DFT results

Sc2S3 (C2/m), +0.5% uniaxial strain along [010]; SevenNet-0+D3(BJ) (machine-learned potential); atomic volume 20.4 Å³ per atom
Sn2HfRuO6 (P4/mmm); DFT-HSE06; max. atomic spin moment ms 1.399 Bohr magnetons
SiGe5N8 (Pm), +1.5% uniaxial strain along [001]; vdW-DF-cx; calculated smallest direct gap 2.450 eV
HfGeSi2O8 (Pmmm), +3.6% uniaxial strain along [100], other dimensions held; HSE06@PBE; calculated band gap 3.22 eV
Mg2MnSe3 (C2/m), +1% biaxial strain in the (100) plane; DFT-PBEsol; a 6.648 Å; lattice constant b 11.58 Å; lattice parameter c 3.802 Å; volumetric mass density 4.705 g/cm3; mean nearest-neighbour distance 2.696 Å; shortest center-to-vertex distance in the Mn coordination polyhedron 2.681 Å
HgZn3S4 (P-4m2), +1.2% biaxial strain in the (001) plane; DFT-r2SCAN; energy relative to the unstrained structure 1.437 meV per atom; mean in-plane normal stress in the tension-positive convention 0.900 GPa
FeB-type TiSi (Pnma), -0.75% biaxial strain in the (001) plane; PET-OMat-S (machine-learned potential); energy relative to the unstrained structure 1.653 meV per atom; mean in-plane normal stress in the tension-positive convention -2.389 GPa
BaSnZrNbO6 (F-43m); DFT-PBEsol; N(E) within ~0.2 eV of EF 0.346 states/eV per atom
GeTiO4 (P2_1/c); DFT-PBE; volumetric mass density 4.990 g/cm3; mean nearest-neighbour distance 1.921 Å; a 5.440 Å; lattice constant b 4.548 Å; lattice parameter c 5.418 Å; angle β between the conventional lattice vectors a and c 113.7 degrees
CdGaSe2Br (P2/m); DFT-PBEsol; atomic volume 26.3 Å³ per atom
In2GaAlO4 (P-31m); optB88-vdW; calculated band gap 0.00 eV
SrCu2S2 (I4/mmm); DFT-PBEsol; atomic volume 17.1 Å³ per atom
Sc7AlN8 (C2/m); DFT-PBEsol; lowest ω_opt(Γ) (< 0 if imaginary) 170.4 cm-1
ferroelectric LiNbO3 (R3c), +3% biaxial strain in the (0001) plane, other dimensions held; DFT (LDA) (remark: without LO-TO splitting); top zone-centre optical mode 873 cm-1 [expt.: unstrained LiNbO3 (R-3): highest zone-centre phonon = 738 cm⁻¹ (powder, Raman scattering)]
rock-salt ScSb (Fm-3m), -1% uniaxial strain along [001]; SevenNet-0 (machine-learned potential); lowest ω_opt(Γ) (< 0 if imaginary) 133.3 cm-1
L10 NiFe (P4/mmm), at 5 GPa; DFT-PBEsol; DOS at EF 0.602 states/eV per atom; ⟨vF⟩ 4.752 10⁵ m/s; near-EF spin polarization -23.98 %; max. atomic spin moment ms 2.490 Bohr magnetons [expt.: Fe0.5Ni0.5 (alloy, Fm-3m) at ambient pressure: ordered moment = 2.54 μB (single crystal, for Fe, 300 K, disordered, neutron scattering)]